Simulation summary

At the HSE06@PBE level, the (11-20) surface of Na2ClBr in R-3m (8.0 Å film) shows a calculated E_g^dir of 5.227 eV.

According to DFT-PBE, the (001) facet of zincospiroffite (Zn2Te3O8) (11.5 Å thin film) has a calculated E_g^dir of 3.258 eV.

At the DFT (r2SCAN) level, the (010) surface of CdHgZn2S4 in Cm (7.9 Å film) shows a calculated E_g^dir of 2.217 eV.

At the HSEsol level, Cd2HgSeTe2 in P3m1, no. 156 shows a calculated E_g^dir of 0.439 eV.

According to HSEsol, a two-dimensional structure of ordered W0.5Mo0.5Se2 in Pmmn, no. 59 (N = 2 layers) has a calculated E_g^dir of 1.857 eV. When bulk W0.5Mo0.5Se2 (alloy, P63/mmc) is measured, the smallest direct gap is 1.6 eV (80 K, reflectance).

At the PBE0@PBE level, the (010) facet of orthorhombic magnesium germanium nitride in Pna2_1, no. 33 (13.3 Å thin film) shows a calculated E_g^dir of 4.229 eV. Experimentally, MgGeN2 (Pna21) has a band gap of 4.28 eV (film, optical transmittance).

At the HSE06@PBE level, the (11-20) facet of ordered K0.5Na0.5F in R-3m, no. 166 (8.7 Å thin film) shows a calculated E_g^dir of 6.757 eV.

At the DFT-PBEsol level, the (001) facet of silver diphosphide in P2_1/c, no. 14 (14.2 Å thin film) shows a calculated E_g^dir of 0.335 eV.

According to HSE06@PBE, the (110) surface of thortveitite-type In2Ge2O7 in C2/m (16.0 Å film) has a calculated E_g^dir of 3.348 eV. When bulk In2Ge2O7 (C2/m) is measured, the band gap is 4.43 eV.

At the HSE06@PBE level, a two-dimensional structure of monoclinic indium monoselenide in C2/m, no. 12 (N = 3 layers) shows a calculated E_g^dir of 2.052 eV. In the lab, bulk InSe (rhombohedral, R3m) shows a smallest direct gap of 1.35 eV.

At the HSE06@PBE level, the (11-20) surface of Mg2SSe in R3m (6.1 Å film) shows a calculated E_g^dir of 3.828 eV.

At the PBEsol+D3 level, zinc metastannate in C2/m, no. 12 shows a calculated E_g^dir of 0.632 eV. Experimentally, ZnSnO3 (R-3) has an optical gap of 3.7 eV (at an unstated temperature, by optical absorption).

At the DFT-PBE level, the (100) facet of tantalum arsenide in I4_1md, no. 109 (3.5 Å thin film) (remark: doubtful: the gap is so narrow that the bands may be crossed or inverted) shows a calculated E_g^dir of 0.170 eV.

According to hybrid DFT (HSE06), the (11-20) surface of SrCdSnH2 in P3m1 (14.2 Å film) has a calculated E_g^dir of 1.119 eV.

According to HSE06@PBE, the (110) surface of C in Fd-3m (7.5 Å film, hydrogen-capped) has a calculated E_g^dir of 2.942 eV. Experiment gives bulk C (diamond, Fd-3m) a smallest direct gap of 7.3 eV (298 K).

According to PBE+D3(BJ), a two-dimensional structure of WMoS3Se in Cm, no. 8 (N = 2 layers) has a calculated E_g^dir of 1.326 eV.

According to SCAN, the (11-20) surface of Ga2AlPAs2 in P3m1 (10.0 Å film) has a calculated E_g^dir of 1.485 eV.

At the hybrid DFT (HSE06) level, a (001) film of Cu2S (about 8 Å thick) shows a calculated E_g^dir of 2.513 eV.

At the HSE06@PBE level, the (11-20) surface of Ag2ClBr in R-3m (3.9 Å film) shows a calculated E_g^dir of 2.953 eV.

According to HSE06@PBE, the (010) facet of magnesium cadmium mercury telluride Mg2CdHgTe4 in Cm, no. 8 (7.0 Å thin film) has a calculated E_g^dir of 2.309 eV.

At the HSE06@PBE level, the (001) facet of ordered Ge0.5Si0.5O2 in P2/c, no. 13 (9.3 Å thin film) shows a calculated E_g^dir of 5.346 eV.

At the HSE06@PBE level, a two-dimensional structure of Hf3ZrS5Se3 in Pm, no. 6 (1 layer thick) shows a calculated E_g^dir of 1.738 eV.

At the HSE06@PBE level, the (010) surface of Ta2O5 in Cmmm (19.5 Å film) shows a calculated E_g^dir of 3.857 eV. In experiments on bulk Ta2O5 (Amm2), the band gap is 4.0 eV (powder, diffuse reflectance).

According to revPBE+D3(BJ), a thin (010)-oriented layer of strontium chloride (thickness ≈ 13 Å) has a calculated E_g^dir of 5.370 eV.

At the HSE06@PBE level, the (110) facet of ZrGeTe4 in Cmc2_1, no. 36 (3.8 Å thin film) shows a calculated E_g^dir of 2.103 eV.

According to rev-vdW-DF2, MoSeTe in P6_3mc, no. 186 has a calculated E_g^dir of 1.233 eV.

According to DFT-PBEsol, the (110) surface of Rb2NiF6 in Fm-3m (11.9 Å film) has a calculated E_g^dir of 1.431 eV.

According to HSE06@PBE, ordered Ge0.25Si0.75 in Cmcm, no. 63 has a calculated E_g^dir of 1.153 eV.

According to revPBE, a two-dimensional structure of 2H-tungsten disulfide (1 layer thick) has a calculated E_g^dir of 1.895 eV. Measurements on WS2 (P63/mmc) find a smallest direct gap of 1.97 eV (roughly, as the A exciton's energy, at an unstated temperature, by spectroscopic ellipsometry, on exfoliated multilayer flakes).

According to HSEsol, the (10-10) surface of Zn2SSe in P63mc (3.4 Å film) has a calculated E_g^dir of 3.304 eV.

According to DFT (LDA), a two-dimensional structure of InGaSSe in R3m, no. 160 (N = 2 layers) has a calculated E_g^dir of 1.170 eV.

At the DFT (LDA) level, the (11-20) facet of hexagonal zinc telluride in P6_3mc, no. 186 (10.7 Å thin film) shows a calculated E_g^dir of 1.841 eV. As measured, ZnTe (P63mc) has an optical gap of 3.13 eV (nanostructure, 1.5 nm, (11-20) face, UV-Vis absorption).